Crystal & Symmetry & Case & Theory & Result & measured \\
\hline
(011) orthorhombic KBa$_2$O surface & Cmme & - & r2SCAN+rVV10 & surface energy 0.23 J/m2 & - \\
cubic Be$_4$TeO$_7$ & F$\bar{4}$3m & - & r2SCAN & net magnetic moment 0.00 μB/atom & - \\
Ho2Mg & Cmcm & - & r2SCAN+rVV10 & bulk modulus 45 GPa & - \\
orthorhombic CsTlCaO$_3$ & Cmcm & - & DD-r2SCANH with spin-orbit coupling & excess of the least direct gap over the band gap by DD-r2SCANH 0.01 eV & - \\
tetragonal MgHfN$_2$ & I4$_1$/amd & - & PBEsol, with HSE06's band energies & weighted electron mobility, the mobility times the density-of-states mass to the power 3/2 110 cm²/(V s); electron mobility along c, where the crystal is tetragonal, trigonal or hexagonal 150 cm²/(V s) & - \\
orthorhombic Fe$_5$Al$_6$ & Immm & no spin & r2SCAN & volume 12.4 Å³/atom & - \\
Li2CdSnS4 & Pmn21 & - & r2SCAN & theoretical band gap 2.47 eV & band gap 3.26 eV (orthorhombic) \\
monoclinic TeSe$_5$ & C2 & - & G0W0 with spin-orbit coupling & theoretical band gap 1.33 eV & - \\
monoclinic CsSb$_2$F$_7$ & C2/c & - & r2SCAN+rVV10 & highest vibration at Γ, without the longitudinal shift 555 cm⁻¹; scattering efficiency of the strongest Raman line between 120 and 400 cm⁻¹ 15.1 10⁻⁹ per cm and steradian; share of the strongest Raman line between 120 and 400 cm⁻¹ in the spectrum's area 5 %; scattering efficiency of all the Raman lines between 120 and 400 cm⁻¹, longitudinal ones aside 77.0 10⁻⁹ per cm and steradian & - \\
(201) tetragonal MnCo$_2$Al$_4$ surface & P4/mmm & - & r2SCAN & surface energy 2.07 J/m2 & - \\
(011) orthorhombic CIF$_3$ surface & Cmce & - & r2SCAN+rVV10 & surface energy 0.11 J/m2 & - \\
(001) monoclinic RaTi$_2$O$_5$ surface & C2 & - & r2SCAN & surface energy 0.87 J/m2 & - \\
thortveitite (Sc2Si2O7) & C2/m & temperature: 300 & Boltzmann equation in PET-OMat, on a structure that the potential relaxed and DFT didn't & mean lattice thermal conductivity at 300 K by the Boltzmann equation in a learned potential 8.15 W/(m K); lattice thermal conductivity in its best direction at 300 K by the Boltzmann equation in a learned potential 8.78 W/(m K); lattice thermal conductivity in its worst direction at 300 K by the Boltzmann equation in a learned potential 7.69 W/(m K); ratio of the best direction's lattice thermal conductivity to the worst's at 300 K by the Boltzmann equation in a learned potential 1.14; mean lattice thermal conductivity with one isotope of each element at 300 K by the Boltzmann equation in a learned potential 8.17 W/(m K); mean width of the phonons, as a share of their frequency, at 300 K by the Boltzmann equation in a learned potential 2.09 % & thermal conductivity 9.3 W/(m K) (polycrystal, 295 K, steady-state thermoreflectance) \\
cubic HfMo$_2$ & Fd$\bar{3}$m & - & r2SCAN+rVV10 & formation energy -0.16 eV/atom & formation enthalpy -19.2 kJ/mol (powder, high-temperature direct synthesis calorimetry) \\
monoclinic TiTe$_3$ & P2$_1$/m & - & the Boltzmann equation for a metal (r2SCAN, scaled by Ziman's formula, with PBEsol's spin-orbit correction) & phonon-limited resistivity at 77 K by Ziman's formula in r2SCAN, with any correction for spin-orbit coupling 20.76 μΩ cm & - \\
monoclinic Ag$_2$IrF$_6$ & C2/m & - & HSE06 & theoretical least direct gap 1.85 eV & - \\
tetragonal Ta$_5$W$_2$ & I4/mmm & - & r2SCAN & shear modulus 57 GPa; Young's modulus 159 GPa & - \\
hexagonal V$_2$AlN & P6$_3$/mmc & - & r2SCAN & formation energy -0.90 eV/atom & - \\
tetragonal In$_2$SiTe & I$\bar{4}$2d & temperature: 600, bands: hse06, carriers: electrons, doping: 19 & phonons at Γ and the response to a field (r2SCAN+rVV10) & static permittivity, as AMSET was given it 15.0; polar phonon's effective energy 20 meV & - \\
Zn2SnSe4 & I-42m & - & r2SCAN, for one domain at 0 K & size of the longitudinal piezoelectric coefficient d along c 0.0 pC/N & - \\
Zr2Ga3 & Fdd2 & - & r2SCAN & London penetration depth without defects in r2SCAN, with any correction for spin-orbit coupling 69 nm; coherence length without defects in r2SCAN, with any correction for spin-orbit coupling 3095 nm; product of λ and the phonons' mean square energy in r2SCAN, with any correction for spin-orbit coupling 130 meV²; logarithmic mean energy of the phonons that couple 16.6 meV & - \\
Mg2Ga4Si5O18 & Cccm & - & r2SCAN & shear modulus 48 GPa; Young's modulus 127 GPa & - \\
(101) tetragonal MgNiIn$_4$ surface & P4/mmm & no spin & r2SCAN+rVV10 & work function 4.10 eV & - \\
monoclinic Cu$_2$MgIn$_2$S$_5$ & C2 & - & HSE06 & theoretical least direct gap 1.56 eV; density 4.12 g/cm³; energy above competing phases 22 meV/atom & - \\